{"compound": "InNi2Y", "space_group": "Pmma", "method": "SevenNet-l3i5 (machine-learned potential)", "mean atomic volume [A^3/atom]": 18.1}
{"compound": "SnCu2", "space_group": "Pnma", "method": "PET-OMAD-S (machine-learned potential)", "mean atomic volume [A^3/atom]": 15.6}
{"compound": "ZrTiSe2S2", "space_group": "Cm", "system": "1 + 1 superlattice", "method": "r2SCAN+D3(BJ)", "mean atomic volume [A^3/atom]": 22.3}
{"compound": "SnAgCo2", "space_group": "P4/mmm", "method": "DFT (PBEsol)", "mean atomic volume [A^3/atom]": 13.9}
{"compound": "Cu2SiGeAs2Te2", "space_group": "R3m", "system": "1 + 1 superlattice", "method": "DFT (PBEsol)", "mean atomic volume [A^3/atom]": 23.7}
{"compound": "ZnMgC3", "space_group": "P2/m", "system": "1 + 1 superlattice", "method": "PET-OMat-S (machine-learned potential)", "mean atomic volume [A^3/atom]": 12.5}
{"compound": "M'-type yttrium tantalate", "lab value": "volume 12.21 Å³/atom (diffraction)", "method": "r2SCAN meta-GGA", "mean atomic volume [A^3/atom]": 12.3}
{"compound": "In2Ru4WTa", "space_group": "R-3m", "system": "1 + 1 superlattice", "method": "DFT (PBEsol)", "mean atomic volume [A^3/atom]": 15.5}
{"compound": "Mo2Ti2Nb3", "space_group": "R-3m", "method": "r2SCAN+D3(BJ)", "mean atomic volume [A^3/atom]": 16.6}
{"compound": "Al4FeMn", "space_group": "P4/mmm", "method": "DFT (PBEsol)", "mean atomic volume [A^3/atom]": 12.7}
{"compound": "SiGeO4", "space_group": "P2221", "system": "4 + 4 superlattice", "method": "PET-MAD-S 1.6 (machine-learned potential)", "mean atomic volume [A^3/atom]": 15.3}
{"compound": "NiCu", "space_group": "P-6m2", "system": "1 + 1 superlattice", "method": "CHGNet 0.3.0 (machine-learned potential)", "mean atomic volume [A^3/atom]": 11.2}